{"compound": "B1 silver monobromide", "system": "on the r2SCAN structure", "method": "r2SCAN with independent particles and HSE06's gap", "electronic dielectric constant": 5.01, "expt.": "electronic permittivity = 4.62 (NaCl type)"}
{"compound": "CdCl2-type nickelous chloride", "space_group": "R-3m, No. 166", "method": "B3LYP", "remark": "it relaxed far from the starting structure", "electronic dielectric constant": 2.61}
{"compound": "cubic perovskite barium lithium fluoride", "method": "PBE+D3", "electronic dielectric constant": 2.62}
{"compound": "barium yttrium tantalate", "space_group": "Fm-3m, No. 225", "system": "on the r2SCAN+D4 structure", "method": "r2SCAN", "electronic dielectric constant": 4.26}
{"compound": "perovskite KMgF3", "space_group": "Pm-3m", "method": "r2SCAN", "electronic dielectric constant": 2.01, "expt.": "electronic permittivity = 1.85 (single crystal, infrared reflectivity at room temperature)"}
{"compound": "cassiterite (tin(IV) oxide)", "method": "r2SCAN", "electronic dielectric constant": 4.12, "expt.": "electronic permittivity = 3.9 (rutile)"}
{"compound": "alpha-stannous selenide", "system": "on the r2SCAN+D4 structure", "method": "r2SCAN", "electronic dielectric constant": 13.6, "expt.": "electronic permittivity = 18 (single crystal, along b, 295 K, far-infrared reflectance)"}
{"compound": "α-caesium chloride", "space_group": "Pm-3m, No. 221", "system": "on the r2SCAN+rVV10 structure", "method": "HSE06", "remark": "on the structure from r²SCAN+rVV10", "electronic dielectric constant": 2.74, "expt.": "electronic permittivity = 2.6 (square of refractive index)"}
{"compound": "aragonite (calcium carbonate)", "method": "HSE06+D3", "electronic dielectric constant": 2.68, "expt.": "CaCO3 (R-3c): electronic permittivity = 2.17 (along c, infrared reflectance)"}
{"compound": "rock-salt AgCl", "space_group": "Fm-3m", "method": "revPBE+D3", "electronic dielectric constant": 5.04, "expt.": "electronic permittivity = 4 (table mostly at 300 K)"}
{"compound": "cubic barium metastannate", "space_group": "Pm-3m, No. 221", "method": "HSE06+D3", "electronic dielectric constant": 4.05, "expt.": "electronic permittivity = 3.3 (single crystal, 298 K, flux-grown)"}
{"compound": "PrAlO3", "space_group": "R-3c", "method": "r2SCAN", "electronic dielectric constant": 4.27}